First-principles data

| Compound | Space group | System | lab value | Method | Remark | Result |
|---|---|---|---|---|---|---|
| zinc blende SiGe | - | - | - | DFT-PBE | - | E$_{form}$ 0.03 eV atom⁻¹ |
| Cd1 S4 Sn3 | No. 99 | under 6 GPa | - | rev-vdW-DF2 | - | N(E) within ~0.2 eV of E$_F$ 0.248 states/eV per atom |
| Fe1 Ho2 O6 Tc1 | No. 87 | - | - | PBE+U | - | volume per atom 12.1 Å^3/atom |
| wurtzite CdTe | - | - | CdTe (F-43m): volume = 34.01 Å³/atom (diffraction) | DFT-PBE | - | volume per atom 35.9 Å^3/atom |
| stishovite (SiO$_2$) | - | +1.5% [100] uniaxial strain | unstrained SiO2 (P42/mnm): a = 4.184, c = 2.668 Å (diffraction); unstrained SiO2 (stishovite, P42/mnm): density = 4.289 g/cm³ | DFT-PBEsol | - | c 2.677 Å; density 4.199 g cm⁻³; mean nearest-neighbour (NN) spacing 1.767 Å; min. O–1NN distance 1.767 Å; maximum first-shell bond length around oxygen 1.826 Å; mean strain normal to the load axis -0.412 % |
| Mg1 O4 Zn3 | No. 156 | -2.4% isotropic strain within the (0001) plane | - | PET-OMat-S+D3(BJ) (machine-learned potential) | - | volume per atom 11.8 Å^3/atom |
| cubic spinel Ge$_3$N$_4$ | - | - | - | CHGNet 0.3.0 (machine-learned potential) | - | volume per atom 10.3 Å^3/atom |
| Al1 As1 In2 N2 | No. 6 | - | - | PET-OMat-S (machine-learned potential) | - | volume per atom 17.6 Å^3/atom |
| Ba2 Fe1 O6 Ta1 | No. 123 | +3% isotropic strain within the (001) plane | - | DFT-PBE | not the ground state; doubtful | E$_{strained}$ − E$_{unstrained}$ 19.56 meV atom⁻¹ |
| Nb1 Se8 W3 | No. 44 | +1% isotropic strain within the (010) plane | - | GFN1-xTB (tight binding) | - | volume per atom 18.8 Å^3/atom |
| bcc Fe | No. 229 | - | bulk modulus = 168 GPa (bcc) | DFT-PBEsol | - | K$_0$ 224 GPa |
| Al1 As4 In6 Sb3 | No. 160 | - | - | DFT-PBE | - | lattice constant a 4.473 Å; c 76.69 Å; density 5.176 g cm⁻³; mean nearest-neighbour (NN) spacing 2.697 Å; min. As–1NN distance 2.670 Å; maximum first-shell bond length around arsenic 2.719 Å |
| Co2 Si1 | No. 225 | - | Co2 Si1 (Pnma): formation enthalpy = -115 kJ/mol (298 K) | PET-OMat-S (machine-learned potential) | - | E$_{form}$ -0.22 eV atom⁻¹ |
| Sn | No. 59 | - | Sn (white tin, I41/amd): density = 7.3 g/cm³ (293 K) | DFT-PBE | - | density 7.087 g cm⁻³; mean nearest-neighbour (NN) spacing 3.285 Å; lattice constant a 4.008 Å; unit cell dimension b 4.074 Å; c 3.407 Å; shortest Sn nearest-neighbor distance 3.285 Å |
| CdTa2O6 | P42/mnm | - | - | SevenNet-l3i5 (machine-learned potential) | without LO-TO splitting | highest phonon wavenumber at q = 0 (without LO–TO splitting) 844 cm⁻¹ |
| Al5 Rh1 | No. 38 | +3% strain along [010], no Poisson relaxation | - | DFT-PBEsol | - | calculated E$_g$ 0.00 eV |
| hcp Ag | - | - | - | DFT-PBEsol | - | N(E) within ~0.2 eV of E$_F$ 0.292 states/eV per atom; average v$_F$ 12.72 10⁵ m/s |
| Te | No. 65 | - | Te (P3121): volume = 34.00 Å³/atom (diffraction) | DFT-PBEsol | doubtful | volume per atom 31.2 Å^3/atom |
| Sn2Ge2SSe3 | R-3m | +2.4% biaxial strain in the (0001) plane | - | HSEsol | - | calculated E$_g$ 0.00 eV |
| C1 N1 Ti2 | No. 166 | -2.4% [1$\bar{1}$00] uniaxial strain | - | DFT-PBE | - | mean strain normal to the load axis 0.533 % |
| NaMoC3 | Pm-3m | - | - | PET-MAD-S 1.6 (machine-learned potential) | - | Hill-averaged shear modulus G$_H$ 48.69 GPa; VRH Young's modulus 131.0 GPa; elastic stiffness constant C$_{11}$ 402.4 GPa; elastic stiffness constant C$_{12}$ 10.55 GPa; elastic stiffness constant C$_{44}$ 8.57 GPa; ν$_H$ 0.345 |
| Li2 Nb1 Os1 S6 | No. 146 | - | - | DFT (LDA) | - | N(E) within ~0.2 eV of E$_F$ 0.649 states/eV per atom |
| rutile TiO2 | P42/mnm | -1.5% biaxial strain in the (001) plane | unstrained TiO2 (rutile, P42/mnm): band gap = 3.02 eV (direct) | HSEsol | - | calculated E$_g$ 3.38 eV |
| Br1 Cl1 F2 Pb2 | No. 99 | +3% [100] uniaxial strain | - | hybrid DFT (HSE06) | - | calculated minimum direct band gap 4.045 eV |
| Co1 Mn2 O4 | No. 227 | - | - | DFT-PBEsol | not the ground state; doubtful | density 5.819 g cm⁻³; mean nearest-neighbour (NN) spacing 1.916 Å; lattice constant a 8.100 Å; ⟨d⟩ from the Mn site to its 6 NNs 1.941 Å |
| Ni1 O1 | - | free-standing 2D crystal | - | DFT-PBE | - | WF 4.94 eV |
| N3 Nb2 Ta1 | No. 63 | Cmcm chemical order, 56% hetero-pairs | - | DFT (LDA) | doubtful: it includes the strain energy of another functional's geometry | E − E(Amm2 ordering) -1.080 meV atom⁻¹ |
| rock salt SnS | No. 225 | - | SnS (Pnma): formation enthalpy = -0.57 eV/atom (298 K, thermochemical tables) | DFT-PBEsol | - | E$_{form}$ -0.47 eV atom⁻¹ |
| S2 Se3 Sn8 Te3 | No. 25 | - | - | HSE06@PBE | doubtful: the gap is so narrow that the bands may be crossed or inverted | calculated E$_g$ 0.07 eV |
| S1 Se5 Sn3 | - | free-standing 2D crystal | - | PBE+D3(BJ) | doubtful | EA 5.28 eV |
| Al4 Au1 Mn1 | No. 97 | +1.5% [001] uniaxial strain | - | DFT (r2SCAN) | - | magnetic moment per atom 0.43 μ_B/atom |
| As4 Ba3 Fe4 | No. 47 | - | - | DFT-PBE | - | volume per atom 23.5 Å^3/atom |